Calculated properties

| Compound | Symmetry | Method | Result | lab value |
|---|---|---|---|---|
| SmRh(110) [Pm-3m]/BAs(110) [F-43m] | - | r²SCAN+rVV10 | closest atomic contact across the interface 2.31 Å; interface dipole potential step ΔV -1.16 eV | - |
| monolayer HfS2 on Nb2CS2 | - | r²SCAN+rVV10 | work per unit area to rigidly separate the interface 0.273 J/m^2; sheet-to-surface distance 3.28 Å; work function Φ of the contact 5.70 eV; vacuum level shift on adding the 2D layer -0.0233 eV | - |
| hexagonal WC | P-6m2, no. 187 | r2SCAN | compression modulus 404 GPa | bulk modulus = 384 GPa (multi-anvil XRD equation of state) |
| Ti19Si8 | Cmmm | r2SCAN | compression modulus 138 GPa | - |